Computed values

WC predicts that a two-dimensional crystal of chromium tribromide (CrBr₃) (ε_biax = +0.5% in plane) has a net magnetization of 0.75 μB/atom.
rev-vdW-DF2 gives C₃GeSi₃Sn [No. 156] a cell length a of 3.218 angstrom, a c-axis length of 25.40 angstrom, a D_calc of 4.544 g/cm3 and an average distance from each atom to its closest neighbor of 2.002 angstrom.
DFT (LDA) predicts that InGaAlP3 [P3m1] has a harmonic mean of the directional hole effective masses of 0.238 m₀, a modulus of rigidity (Hill average) of 44.18 GPa, an isotropic Young's modulus in the Voigt–Reuss–Hill (VRH) scheme of 112.3 GPa, a C11 of 148.0 GPa and a C12 of 51.55 GPa.
GW (G0W0@PBE) gives AsB₃GaN₃ [No. 8] (4 GPa) (remark: doubtful: the step to a band edge, which was taken from another method's bands, may not hold here) a calculated electronic band gap of 1.18 eV.
MS2 predicts that ZrGeO4 [I-4m2] (remark: doubtful: it includes the strain energy of another functional's geometry) has a formation energy of -2.51 eV/atom.
DFT-PBEsol predicts that CHfNZr [No. 160] (ε_biax = -1.5% in the (0001) plane) has an εzz (z normal to the (0001) plane) of 0.944 %.
PET-OMAD-S (machine-learned potential) gives Cd₆S₃Se₂Te [No. 157] (ε_[1-100] = +1.5%, uniaxial) a V/N of 27.4 Å^3/atom.
DFT-PBEsol gives β-Mg3As2 [P-3m1] a C13 of 29.81 GPa, a C33 of 94.31 GPa, a C44 of 27.23 GPa, a νH of 0.301, a vL (polycrystal) of 5.097 km s⁻¹ and a shear sound speed (polycrystalline) of 2.718 km s⁻¹.
rigid-ion Morse (force field) predicts that CoNi3O4 [P2/m] (-0.75% uniaxial strain along [100]) has a V/N of 9.2 Å^3/atom.
AM05 predicts that antiperovskite CMn₃Zn (non-spin-polarized) has a D(E) averaged from about 0.4 eV below to about 0.4 eV above EF of 1.578 states/eV per atom and an energy referenced to the solution from a ferromagnetic initial guess of 142.5 meV per Mn atom.
SCAN gives CoGeNiSi [No. 26] (ε_[001] = -3%, uniaxial) a D(E) averaged from about 0.2 eV below to about 0.2 eV above EF of 0.239 states/eV per atom.
DFT-PBE gives GeNi₄Si₃ [No. 6] (ε_[100] = +2%, uniaxial) a V/N of 12.7 Å^3/atom.
DFT (LDA) gives a two-dimensional crystal of Sb₂SeTe₂ (ε_biax = +2.25% in plane) an electron band mass of 0.10 m₀.
WC gives cubic BaF2 [Fm-3m] a calculated electronic band gap of 6.93 eV. When it is measured, the band gap is 10.5 eV.
PBE+D3 predicts that a two-dimensional crystal of Bi₃S₃SbTe₃ (ε_biax = +1% in plane) (remark: doubtful) has an ionization energy of 5.57 eV.
DFT-PBEsol gives zirconium silicon sulfide (ZrSiS) [No. 129] (ε_biax = -1.2% in the (001) plane) a V/N of 16.3 Å^3/atom. Experiment gives unstrained ZrSiS (P4/nmm) a volume of 16.86 Å³/atom (diffraction).